First-principles data

Calculations on monoclinic MoReCl7 (space group P2_1/c, #14) with r2SCAN+U+rVV10 yield a largest atomic moment of 2.19 μB and a magnetisation of 0.32 T.
Calculations on Cs2SnAs2S6 (space group P-3m1) with r2SCAN+rVV10 yield a formation energy of -0.77 eV/atom.
Calculations on rhombohedral TiWC2 (space group R-3m, #166) with DFT-PBE yield a magnetic moment of 0.00 μB/atom.
Calculations on tetragonal YScGe (space group P4/nmm, #129) with DFT (r2SCAN) yield a magnetic moment of 0.11 μB/atom.
With DFT (r2SCAN), we obtain for monoclinic Ca2MnRuO6 (space group P2_1/c, #14) a largest atomic moment of 2.83 μB, a magnetisation of 0.11 T, a size of the spin polarisation at Fermi level of 100 % and a lead of parallel spins over the best other order of -77 meV per magnetic atom.
With r2SCAN+rVV10, we obtain for rhombohedral ordered Cs0.75Rb0.25 (space group R-3m, #166) a density of 1.81 g/cm³ and a cohesive energy of 0.76 eV/atom.
Experimentally, BaN2 (C2/c) has a volume of 18.37 Å³/atom (295 K, diffraction). Calculations on tetragonal barium diazenide (space group I4/mmm, #139) with DFT (r2SCAN) yield a volume of 18.7 Å³/atom.
Calculations on orthorhombic NbFeCo (space group Cmcm, #63) with DFT (r2SCAN) yield a magnetic moment of 1.46 μB/atom.
Calculations on WO(PO4) (space group Pnma) with r2SCAN+rVV10 yield a formation energy of -2.31 eV/atom.
Calculations on SBr4 (space group Fdd2) with r2SCAN+rVV10 yield a formation energy of 0.05 eV/atom.
Calculations on LuHfTaO6 (space group Cc) with GW (G0W0@r2SCAN) yield a calculated band gap of 5.79 eV.
With DFT (r2SCAN), we obtain for orthorhombic PrNiTeO6 (space group Pna2_1, #33) a volume of 12.0 Å³/atom.
With r2SCAN+rVV10, we obtain for Rb2Co3Se4 (space group Ibam) a volume of 25.1 Å³/atom.
Calculations on monoclinic P2O2F4 (space group P2_1/m, #11) with r2SCAN+D4 yield a calculated band gap of 5.77 eV.
With r2SCAN+rVV10, we obtain for Mn2AgAsSe (space group Cm) a largest atomic moment of 4.15 μB, a magnetisation of 0.00 T and a lead of parallel spins over the best other order of -275 meV per magnetic atom.
Calculations on VWO4 (space group I41md) with r2SCAN+U yield a formation energy of -2.31 eV/atom.
Calculations on Rb2CuFeCl6 (space group R-3m) with r2SCAN+rVV10 yield a density of 3.50 g/cm³, an energy above competing phases of -17 meV/atom and a cohesive energy of 3.44 eV/atom.
With DFT (r2SCAN), we obtain for hexagonal lanthanum oxysulphide a share of O p in the valence edge of 17 %.
With DFT (r2SCAN), we obtain for LiCuGa2Se4 (space group I-4) a formation energy of -0.81 eV/atom.
With DFT (r2SCAN), we obtain for monoclinic Lu4YAc3O12 (space group Pm, #6) a density of 9.27 g/cm³, an energy above competing phases of 35 meV/atom and a cohesive energy of 7.06 eV/atom.
With PET-OMAD, anharmonic (SCPH) (on a structure that the potential relaxed and DFT didn't), we obtain for hexagonal TlSrIO6 (space group P-6c2, #188) (temperature: 300) a lowest static frequency in the superlattice at 300 K by SCPH in a learned potential of 26 cm⁻¹, a static frequency of the softest mode that doubles the cell at 300 K by SCPH in a learned potential of 26 cm⁻¹, an anharmonicity σ at 300 K by SCPH in a learned potential of 0.23, a vibrational free energy at 300 K by SCPH in a learned potential of 21.3 meV per atom and a temperature from which it is stable by SCPH in a learned potential of 0.0 K.
Calculations on cubic K2NaSb (space group F-43m, #216) with HSEsol yield a calculated band gap of 1.40 eV.
In experiments on CuBS2 (I-42d), the optical gap is 3.61 eV (at an unstated temperature, by diffuse reflectance, on a powder). With hybrid DFT (HSE06), we obtain for orthorhombic CuBS2 (space group Pna2_1, #33) a calculated least direct gap of 3.51 eV.
Calculations on triclinic Sr3Cu5O10 (space group P-1, #2) with DFT (r2SCAN) yield a volume of 13.8 Å³/atom.
Experiment gives FeAu (P4/mmm) an ordered moment of 2.5 μB (film, for Fe). Calculations on FeAu (space group P4/mmm) with DFT (r2SCAN) yield a largest atomic moment of 3.21 μB, a magnetisation of 1.21 T, a size of the spin polarisation at Fermi level of 51 % and a lead of parallel spins over the best other order of 47 meV per magnetic atom.
With DFT (r2SCAN), we obtain for KCaLaWO6 (space group F-43m) a volume of 14.0 Å³/atom.
With DFT (r2SCAN), we obtain for orthorhombic CaBe2O3 (space group Cmc2_1, #36) a density of 3.24 g/cm³, an energy above competing phases of 48 meV/atom and a cohesive energy of 6.04 eV/atom.
With DFT (r2SCAN), we obtain for orthorhombic HfNiB (space group Pnma, #62) a volume of 11.9 Å³/atom.
In experiments on Bi2O3 (P-421c), the volume is 16.91 Å³/atom (diffraction). With DFT-PBE, we obtain for monoclinic bismuth trioxide (space group C2/c, #15) a volume of 17.4 Å³/atom.
With DFT (r2SCAN), we obtain for tetragonal GdAgSb2 (space group P4/nmm, #129) a formation energy of -0.71 eV/atom.
With hybrid DFT (HSE06), we obtain for PbGe2O6 (space group C2/m) a calculated band gap of 1.77 eV.
Calculations on tetragonal niobium oxide triiodide (space group P-42_1m, #113) with r2SCAN+rVV10 yield a magnetic moment of 0.00 μB/atom.